Computed values

thulium platinum arsenide TmPtAs [#187]
functional: revTPSS
cell volume per atom: 19.1 Å³ per atom

Pt-Au compound Pt<sub>3</sub>Au [#123]
functional: r2SCAN
cell volume per atom: 15.8 Å³ per atom

CsRh2Al9 [P6/mmm]
functional: r2SCAN
cell volume per atom: 19.5 Å³ per atom

NiGa3V4O16 [P-1]
functional: r2SCAN+U
cell volume per atom: 11.4 Å³ per atom

yttrium aluminum telluride YAlTe<sub>3</sub> [#36]
functional: HSE06+D3
cell volume per atom: 32.2 Å³ per atom

lanthanum bismuth nitride La<sub>3</sub>BiN [#194]
functional: r2SCAN+rVV10
cell volume per atom: 26.5 Å³ per atom

As<sub>2</sub>Ba<sub>4</sub>Se [#122]
functional: r2SCANh
cell volume per atom: 35.4 Å³ per atom

NiO<sub>3</sub>Te [#148]
functional: r2SCAN+U
cell volume per atom: 15.2 Å³ per atom

Y2Th3Pa2Ge2Si11 [Pm]
functional: r2SCAN
cell volume per atom: 20.3 Å³ per atom

magnesium scandium oxide Mg<sub>3</sub>Sc<sub>4</sub>O<sub>9</sub> [#12]
functional: PBEsol
cell volume per atom: 10.6 Å³ per atom

marcasite-type RuSb<sub>2</sub> [#58]
functional: r2SCAN+rVV10
cell volume per atom: 21.3 Å³ per atom
observed: volume 21.05 Å³/atom (diffraction)

gallium aluminum rhodium oxide GaAl<sub>2</sub>RhO<sub>6</sub> [#146]
functional: HSE06
cell volume per atom: 9.3 Å³ per atom

magnesium beryllium sulfide Mg<sub>15</sub>BeS<sub>16</sub> [#217]
functional: r2SCANh
cell volume per atom: 22.0 Å³ per atom

CuTe [P-3m1]
functional: r2SCAN+D4
cell volume per atom: 23.6 Å³ per atom
observed: CuTe (Pmmn): volume 21.37 Å³/atom (diffraction)

Y-Pd-Hg compound YPd<sub>5</sub>Hg<sub>2</sub> [#139]
functional: r2SCAN
cell volume per atom: 17.4 Å³ per atom

In<sub>4</sub>SSe<sub>5</sub> [#119]
functional: r2SCAN+rVV10
cell volume per atom: 26.4 Å³ per atom

Cd<sub>3</sub>Cl<sub>2</sub>S<sub>2</sub> [#166]
functional: r2SCAN+rVV10
cell volume per atom: 22.0 Å³ per atom

Ag<sub>3</sub>BrTe [#198]
functional: r2SCAN+rVV10
cell volume per atom: 26.2 Å³ per atom

Ca<sub>3</sub>La<sub>3</sub>Pd<sub>5</sub>RuSn<sub>3</sub> [#38]
functional: r2SCAN
cell volume per atom: 23.4 Å³ per atom

Ba<sub>7</sub>Cu<sub>8</sub>O<sub>48</sub>PtSi<sub>16</sub> [#1]
functional: HSE06
cell volume per atom: 13.9 Å³ per atom

AsBGe<sub>30</sub>Ni<sub>26</sub>Pt<sub>6</sub> [#6]
functional: r2SCAN
cell volume per atom: 13.8 Å³ per atom

silver aluminum sulfide Ag<sub>3</sub>Al<sub>5</sub>S<sub>9</sub> [#1]
functional: r2SCAN+rVV10
cell volume per atom: 21.2 Å³ per atom

magnesium palladium telluride MgPdTe [#216]
functional: r2SCAN
cell volume per atom: 21.4 Å³ per atom

cesium magnesium sulfide Cs<sub>4</sub>MgS<sub>3</sub> [#4]
functional: r2SCAN+rVV10
cell volume per atom: 34.4 Å³ per atom